Calculated properties

According to r2SCAN, BiYRb2Te4 [No. 10] (remark: without LO-TO splitting) has a highest Γ-point phonon frequency of 162 cm-1.
According to PBEsol, Co5Ga [Cmmm] (remark: without LO-TO splitting) has a highest Γ-point phonon frequency of 273 cm-1.
According to r2SCAN, L12 Pd3V (+0.75% uniaxial strain along [111]) (remark: not the ground state; without LO-TO splitting) has a highest Γ-point phonon frequency of 213 cm-1.
According to SevenNet-0+D3(BJ) (machine-learned potential), In2Ga2S3Se [Cm] (+3% biaxial strain in the (100) plane, other dimensions held) (remark: without LO-TO splitting) has a highest Γ-point phonon frequency of 292 cm-1.
According to PET-OMAD-S (machine-learned potential), CuSn2ZrN [No. 123] (remark: without LO-TO splitting) has a highest Γ-point phonon frequency of 479 cm-1.
According to PBEsol, ordered Ga0.75Al0.25P0.5As0.5 [No. 42] (+3.6% shear strain between [010] and [001]) (remark: without LO-TO splitting) has a highest Γ-point phonon frequency of 416 cm-1.
According to HISS, Al3Co2Cu [No. 123] (remark: without LO-TO splitting) has a highest Γ-point phonon frequency of 425 cm-1.
At the Stillinger-Weber (force field) level, ordered Zn0.625Hg0.375S [No. 156] (remark: without LO-TO splitting) shows a highest Γ-point phonon frequency of 456 cm-1.
At the r2SCAN+rVV10 level, Pb2SrO2I2 [No. 12] (+3% biaxial strain in the (001) plane, other dimensions held) (remark: without LO-TO splitting) shows a highest Γ-point phonon frequency of 427 cm-1.
According to PBEsol, Ca4PCl5 [No. 12] (+2% uniaxial strain along [100]) (remark: without LO-TO splitting) has a highest Γ-point phonon frequency of 292 cm-1.
Experiment gives GaSb (F-43m) a highest zone-centre phonon of 226 cm⁻¹ (by Raman scattering, on a bulk sample). According to PBEsol, GaSb [No. 136] (remark: without LO-TO splitting) has a highest Γ-point phonon frequency of 230 cm-1.
According to r2SCAN, Pt2LuSi2 [No. 139] (remark: without LO-TO splitting) has a highest Γ-point phonon frequency of 478 cm-1.